Nb2VN3 (Pmn21) by PET-MAD-S 1.6 (machine-learned potential) -> volume per atom 10.2 Å3/atom
Cu, slab model of the (111) surface, about 10 Å thick, with In for the outermost Cu by r²SCAN -> WF 3.16 eV
AlAg4Cu (Pm, No. 6) by EAM (force field) -> K_0 111 GPa
WC-type NbN (P-6m2, No. 187), (11-20)-oriented surface, 4.4 Å film by GGA-PBEsol -> WF 3.87 eV; vs experimental value: NbN (phase not stated): work function = 3.92 eV
GeSi4C (Cm, No. 8), (010)-oriented surface, 3.6 Å film by GGA-PBE -> E_vac − E_CBM 4.25 eV
Cu3BeO4 (P3m1, No. 156), nitrogen substitutional on oxygen (site 1 of 4), 6.25% N by GGA-PBEsol -> cell length a 2.932 angstrom, length of lattice vector c 10.52 angstrom, average distance from the dopant site to its 4 nearest neighbors 1.778 angstrom, relative change in volume per atom 0.491 %
Cs2SiAs2 (Ibam, No. 72), neutral lithium interstitial, 30-atom cell by GGA-PBEsol -> maximum host-atom displacement 0.497 angstrom
Bi2Sb4TeSe8, 2D sheet by r²SCAN -> ionization potential 5.72 eV
Ga2AlP2Sb (I-4m2), (100) surface, 8.1 Å film by HSE06@PBE -> calculated minimum direct band gap 1.461 eV
Ta5Zr2C7 (C2/m, No. 12), neutral carbon vacancy (site 2 of 4), 28-atom cell by GGA-PBEsol -> mean outward NN displacement Δr around the defect 0.067 angstrom, maximum host-atom displacement 0.108 angstrom
SnSiGeO6 (P1, No. 1), neutral oxygen vacancy (site 1 of 6), 27-atom cell by r²SCAN -> maximum host-atom displacement 0.525 angstrom
theta-Al2O3 (C2/m), (110) surface, 11.4 Å film by HSE06@PBE -> calculated minimum direct band gap 5.102 eV; vs experimental value: bulk Al2O3 (α (sapphire), R-3c): band gap = 8.8 eV
alpha-GeS, 2D sheet, 1 layer by PBE0@PBE -> calculated bandgap energy 2.94 eV; vs experimental value: GeS (Pnma): band gap = 1.6 eV (nanostructure, 60 layers, absorption edge)
Ti3NbO8 (Cmmm, No. 65), neutral titanium vacancy (site 2 of 2), 24-atom cell by AM05 -> DOS near E_F (about ±0.4 eV) 0.524 states/eV per atom
Ta2O5 (Cmmm, No. 65), (010)-oriented surface, 19.7 Å film by PBE0@PBE -> calculated minimum direct band gap 4.410 eV; vs experimental value: bulk Ta2O5 (Amm2): band gap = 4.0 eV (powder, diffuse reflectance)
CdZrN2 (R-3m) by GGA-PBE -> calculated largest E_g near the Fermi energy 1.766 eV, calculated gap between the highest occupied and lowest unoccupied levels 1.766 eV
InCu7O4 (C2/m), neutral Cu interstitial, 24-atom cell, from the pure elements by r²SCAN (remark: doubtful: it includes the strain energy of another functional's geometry) -> defect formation energy 1.22 eV
VTaC2 (P4/mmm, No. 123), neutral nitrogen interstitial, 32-atom cell, from the pure elements by PET-OMat-S (machine-learned potential) -> defect formation energy 3.94 eV
GaInSe2 (P6_3mc, No. 186), 2D sheet, 2 layers by PBE+D3(BJ) -> energy of cleavage 0.31 J/m²
ZrCuSiAs (P4/nmm), neutral Zr-on-Si antisite, 32-atom cell, from the pure elements by MACE-MPA-0 (machine-learned potential) -> defect formation energy 2.17 eV
W2Nb3C2N3 (P3m1, No. 156) by GGA-PBE -> DOS near E_F (about ±0.4 eV) 0.166 states/eV per atom
Ge2BiSbTe5 (Cm, No. 8), (010)-oriented surface, 12.3 Å film by r²SCAN -> ionization potential 4.71 eV
MnS, slab model of the (001) surface, about 12 Å thick by GGA-PBEsol (remark: not the ground state) -> WF 4.04 eV
monoclinic ZrLi2O3, lead substitutional on lithium (site 2 of 2), 1 in 12 by GGA-PBE -> net spin magnetization integrated over the cell 1 Bohr magnetons, max. atomic spin moment m_s 0.317 Bohr magnetons
zircon-type ScPO4 (I4_1/amd, No. 141), (110)-oriented surface, 7.0 Å film by GGA-PBE (remark: doubtful: it includes the strain energy of another functional's geometry) -> specific surface energy 0.73 J/m²
MoWS2Te2 (Cm, No. 8), 2D sheet, 2 layers by HSE06@PBE -> calculated minimum direct band gap 1.634 eV
Pd2SrAs2 (P2/m, No. 10), platinum substitutional on palladium, 1 in 12 by GGA-PBE -> substitutional energy 0.19 eV
BaSrNb2O6 (I4/mmm), Fe substituting for Nb, 1 in 6 by LDA (remark: doubtful) -> substitutional energy 3.13 eV
AlScO3 (R3c, No. 161), (11-20)-oriented surface, 10.2 Å film by LDA -> E_vac − E_CBM 3.25 eV
rutile TiO2 (P4_2/mnm, No. 136), (100)-oriented surface, 9.2 Å film by SevenNet-0 (machine-learned potential) -> specific surface energy 0.55 J/m²; vs experimental value: TiO2 (rutile, P42/mnm): mean surface energy = 2.2 J/m² (calorimetry)
La2ThIr3Cd3 (Amm2) by r²SCAN -> DOS near E_F (about ±0.4 eV) 0.558 states/eV per atom, mixing enthalpy with respect to P-62m ThIrCd and P-62m LaIrCd -14.66 meV per atom
Zr4Hf (P-6m2, No. 187) by GGA-PBEsol -> E_form 0.00 eV per atom